With SCAN+rVV10, we obtain for a (311) slab of Ni3Si [Pm-3m] (7.3 Å film) a work function φ of 4.8 eV.
With DFT-HSE06, we obtain for a neutral Cl-on-Tl antisite in Tl2PdClBr3 [Amm2] (28-atom cell, from the pure elements) (remark: doubtful: it includes the strain energy of another functional's geometry) a formation energy E_f of 3.0 eV.
Calculations on Na2ScSbS4 [P2/m] with WC yield a cell volume per atom of 21 A^3/atom.
With DFT-HSE06, we obtain for Si substituting for As in In2Ga4As3Sb3 [P31m] (1 in 9) a calculated maximum bandgap in the neighbourhood of the Fermi energy of 0.369 eV and a calculated E_gap (HOMO-LUMO) of 0.000 eV.
Calculations on substitutional Ag on the Cu site in Ba2Cu2Cd2S5 [C2/m] (1 in 6) with r2SCAN+rVV10 yield an energy of substitution of 0.1 eV.
Calculations on a neutral Ti monovacancy in HfZr2TiN4 [C2/m] (32-atom cell) with DFT-r2SCAN yield an average outward displacement of the defect's nearest neighbors of 0.134 angstrom and a displacement d_max of the most displaced host atom of 0.136 angstrom.
Calculations on the (10-10) surface of La3Pt2CuIn3 [P-62m] (20.0 Å film) with DFT-PBEsol yield a work function φ of 2.9 eV.
With PBEsol+DMFT, we obtain for the (101) surface of NiAuIn4 [P4/mmm] (3.7 Å film) a long-time d-shell moment in the paramagnet (maximum over sites) of 0.090 μB, an instantaneous d-shell moment (maximum over sites) of 0.959 μB and a m*/m_band of 1.104.
With DFT-PBEsol, we obtain for a neutral Ti-on-Au antisite in Ti3AuAl2 [P4/mmm] (24-atom cell) a D(E) averaged from about 0.4 eV below to about 0.4 eV above EF of 1.035 states/eV per atom.
Calculations on a (10-10) slab of MgSc2N [P63/mmc] (5.5 Å film) with DFT-r2SCAN yield a work function φ of 3.2 eV.
Experimentally, undoped AgGaTe2 (I-42d) has a band gap of 1.32 eV. Calculations on substitutional Hg on the Ga site in AgGaTe2 [I-42d] (1 in 8) with DFT-HSE06 yield a calculated maximum bandgap in the neighbourhood of the Fermi energy of 1.091 eV and a calculated E_gap (HOMO-LUMO) of 0.000 eV.
With PET-OMat-S (machine-learned potential), we obtain for a (110) slab of Hf2Nb2CN3 [P2/m] (8.0 Å film) a surface energy per unit area of 1.6 J/m².